Q: What does DFT-PBE give for CsHoZnTe₃ (Cmcm, No. 63)?
A: The volume is 37.4 Å³/atom.
Experiment gives it a volume of 35.31 Å³/atom (153 K, diffraction).

Task: estimate the DFT-PBE result for hexagonal HfB₂.
Answer: isotropic shear modulus 241 GPa, isotropic Young's modulus 546 GPa, isotropic Poisson's ratio 0.135, elastic constant C11 594 GPa, elastic constant C12 66.6 GPa and elastic constant C13 122 GPa
When HfB2 (P6/mmm) is measured, the shear modulus is 223 GPa (ceramic), the Young's modulus is 480 GPa (hexagonal) and the Poisson's ratio is 0.12 (AlB2 type).